DFT results

Compound, Space group, Case, experiment, Theory, Remark, Result
hexagonal AlC2Ti3, "P63/mmc, #194", under biaxial strain of -3% in the (0001) plane, -, GGA-PBEsol, "doubtful: the average over energy may be far from the value at the Fermi level itself, and can even change the other way", electronic DOS in a window of about ±0.4 eV centered on the Fermi energy 0.348 states/eV per atom
InGaN2, P-4m2, -, -, WC, -, C33 206.0 GPa; C44 93.01 GPa; Voigt-Reuss-Hill Poisson ratio ν_VRH 0.309; empirically estimated Vickers hardness 9.865 GPa; longitudinal wave speed cL in a polycrystal 6.032 km s⁻¹; S-wave velocity of the polycrystalline material 3.172 km s⁻¹
tetragonal Na2NbO6Ta, "P4/m, #83", -, -, r²SCAN, doubtful: it includes the strain energy of another functional's geometry, ΔEf -2.78 eV atom⁻¹
K2ClBr, P-1, -, -, GGA-PBEsol, -, calculated Eg 4.53 eV
monoclinic BiCuNi3Sn2, "Cm, #8", "+2% strain along [001], no Poisson relaxation", -, GGA-PBEsol, -, electronic DOS in a window of about ±0.2 eV centered on the Fermi energy 0.535 states/eV per atom; total energy per atom referenced to zero strain 3.135 meV/atom; uniaxial tensile stress (negative in compression) 2.895 GPa
orthorhombic HfNb2O9Pb3, "Cmmm, #65", -, -, DFT-LDA, -, d_max from O to its first coordination shell 2.050 Å
rhombohedral Mn3O6Te, "R3, #146", -, -, GGA-PBE, -, largest local magnetic moment (spin contribution) 4.758 μB
Li3Ga, Fm-3m, -, -, PBE+D3, -, calculated Eg 0.00 eV
rhombohedral Al2Cu3Pt3, "R-3m, #166", -, -, PBEsol+SOC, -, electronic DOS in a window of about ±0.2 eV centered on the Fermi energy 0.336 states/eV per atom
2H delafossite CuInO2, -, -, -, r²SCAN, -, calculated minimum direct band gap 1.158 eV
tetragonal O4SiZr, "I-4m2, #119", under biaxial strain of -3.6% in the (001) plane, "unstrained O4SiZr (zircon, tetragonal, I41/amd): highest zone-centre phonon 1008 cm⁻¹ (Raman spectroscopy)", GGA-PBE, without LO-TO splitting, highest phonon wavenumber at q = 0 (without LO–TO splitting) 824 cm-1
cubic MoTi, "Pm-3m, #221", -, -, GGA-PBE, -, mean atomic volume 16.0 Å³ per atom